Computed values

Compound; Space group; System; measured; Theory; Volume [Å3/atom]
WMoSeSTe2; P3m1; superlattice with 2/2 periodicity; -; rev-vdW-DF2; 22.0
AlGaN2; P3m1; superlattice with 1/1 periodicity; -; PBEsol; 10.9
In; I4/mmm; -; volume 26.14 Å³/atom (diffraction); PBE; 27.5
TiSnO4; P-421m; superlattice with 2/2 periodicity; -; PBE; 11.6
AgPt; P3m1; 4 + 4 superlattice; -; EAM (force field); 15.9
Rb2Au6P2IBr; P3m1; superlattice with 2/2 periodicity; -; PBE; 34.0
Mg6SSe5; Cm; -; -; PBEsol; 25.5
TiCrCoNiSb2; R3m; superlattice with 2/2 periodicity; -; PBEsol; 16.4
Sr2MgZnF8; P4/mmm; superlattice with 1/1 periodicity; -; SevenNet-l3i5 (machine-learned potential); 13.7
FeCoPdNi; Pmmm; -; -; PBE; 12.3
Mg3Zn3S2Se4; P-4m2; 1 + 1 superlattice; -; PET-OMat-S (machine-learned potential); 24.0
3R-MoSSe; R3m; -; -; r²SCAN+rVV10; 19.3
HgZnTeSe; R3m; -; -; Stillinger-Weber (force field); 27.7
Mg2Cu2SnSb; P-4m2; superlattice with 1/1 periodicity; -; PBEsol; 19.4
W2TiRuIr4; Pmm2; 1 + 1 superlattice; -; PBEsol; 14.4
RbKNb2O6; P4mm; superlattice with 1/1 periodicity; -; MACE-MPA-0 (machine-learned potential); 16.8
InGaSb2; P3m1; -; -; PBE; 33.3
CdI2-type SnSe2; -; -; volume 25.74 Å³/atom (diffraction); PBE+D3(BJ); 25.6
NbWS4; P-6m2; -; -; PBE+D3(BJ); 18.0
Na2TaNbO6; R3; -; -; MACE-MPA-0 (machine-learned potential); 12.4
SnGe3S2Se2; Pm; -; -; rev-vdW-DF2; 23.2
AlGaP2; P-4m2; superlattice with 3/3 periodicity; -; GFN1-xTB (tight binding); 21.9
CdHgS2; Pca21; superlattice with 2/2 periodicity; -; PBEsol; 25.1
TaNbS2F4; P4/mmm; 1 + 1 superlattice; -; PBEsol; 19.2
FeCoPd; P3m1; -; -; EAM (force field); 12.7
MoSiC2; P63mc; -; -; LDA; 11.2
AlSbO4; P63mc; -; -; PET-OMat-S (machine-learned potential); 24.0
MnFeNi2; I4/mmm; -; -; PBE; 11.8
Cu2ScGaO4; P-3m1; superlattice with 1/1 periodicity; -; PBEsol; 11.7
PdNiSiGe; Pm; superlattice with 1/1 periodicity; -; PBE; 14.5
L12 NbCo3; Pm-3m; -; -; WC; 11.6
CdHgSTe; R3m; -; -; PET-MAD-S 1.6 (machine-learned potential); 30.3